Simulation summary

Compound & Symmetry & Case & Functional & Remark & Result & lab value \\
\hline
H2INa & P21/m, #11 & Ca substituting for Na, 25% Ca & DD-RSH-CAM & doubtful: the run may have ended in a false, metastable or unconverged electronic or spin state & theoretical largest gap near EF 4.255 eV; theoretical HOMO-LUMO gap 0.000 eV; total spin magnetic moment of the cell 0.500 μ_B; highest spin moment of any atom 0.089 μ_B & - \\
ClN5S5 & C2/c, #15 & - & HSE06+D3(BJ) & - & theoretical largest gap near EF 2.141 eV; theoretical HOMO-LUMO gap 2.141 eV & - \\
BaSc2Te4 & Cmcm, #63 & Zr substituting for Sc, 1 in 8 & hybrid DFT (HSE06) & - & theoretical largest gap near EF 0.504 eV; theoretical HOMO-LUMO gap 0.000 eV & - \\
In2S3 & R-3c, #167 & Se substituting for In, 25% Se & hybrid DFT (HSE06) & - & theoretical largest gap near EF 1.448 eV; theoretical HOMO-LUMO gap 0.000 eV & undoped In2S3 (I41/amd): band gap = 2.12 eV (powder, optical characterisation) \\
MgZn5O6 & P2 & neutral Zn vacancy (site 2 of 3), 24-atom cell & DFT (r2SCAN) & - & theoretical largest gap near EF 1.457 eV; theoretical HOMO-LUMO gap 0.000 eV & - \\
CaLa2Se4 & P2/m, #10 & Bi substituting for Ca, 1 in 4 & DFT (r2SCAN) & doubtful & theoretical largest gap near EF 1.749 eV & - \\
α-SnS & Pnma & Re substituting for Sn, 1 in 16 & B1WC & doubtful & theoretical largest gap near EF 0.756 eV; theoretical HOMO-LUMO gap 0.756 eV & undoped SnS (orthorhombic (GeS-type, Pnma)): band gap = 1.16 eV (single crystal, 20 K, x-polarised optical absorption) \\
Ag2O6TeZn2 & C2/m, #12 & Ga substituting for Zn, 1 in 8 & hybrid DFT (HSE06) & - & theoretical largest gap near EF 1.804 eV; theoretical HOMO-LUMO gap 0.000 eV & - \\
In6AlN7 & R3m & - & r2SCAN0 & - & theoretical largest gap near EF 1.749 eV; theoretical HOMO-LUMO gap 1.749 eV & - \\
AlGaIn2S6 & C2/c, #15 & Tl substituting for Ga, 1 in 4 & DFT (r2SCAN) & - & theoretical largest gap near EF 1.673 eV; theoretical HOMO-LUMO gap 1.673 eV & - \\
GaIn2N3 & C2221, #20 & - & hybrid DFT (HSE06) & - & theoretical largest gap near EF 1.147 eV; theoretical HOMO-LUMO gap 1.147 eV & - \\
ordered Sc0.75Ga0.25N & C2/m, #12 & neutral N vacancy (next to 2 Ga and 4 Sc), 32-atom cell & DFT-PBEsol & - & theoretical largest gap near EF 0.373 eV; theoretical HOMO-LUMO gap 0.000 eV & - \\
AsCa2Cs2P & P4mm, #99 & Bi substituting for P, 12.5% Bi & GAM & - & theoretical largest gap near EF 1.345 eV; theoretical HOMO-LUMO gap 1.345 eV & - \\
AgInSnTe4 & I-4, #82 & Nb substituting for Sn, 1 in 5 & B3PW91 & - & theoretical largest gap near EF 1.331 eV; theoretical HOMO-LUMO gap 1.331 eV; total spin magnetic moment of the cell 1 μ_B; highest spin moment of any atom 0.756 μ_B & - \\
ordered CdS0.4Te0.6 & Imm2, #44 & neutral Cd vacancy (next to 4 Te), 30-atom cell & r2SCAN+SOC & - & theoretical largest gap near EF 0.712 eV; theoretical HOMO-LUMO gap 0.000 eV & - \\
BaO8Si2U & Cmcm, #63 & In substituting for Si, 1 in 4 & hybrid DFT (HSE06) & - & theoretical largest gap near EF 2.756 eV; theoretical HOMO-LUMO gap 0.767 eV; total spin magnetic moment of the cell 1 μ_B; highest spin moment of any atom 0.347 μ_B & - \\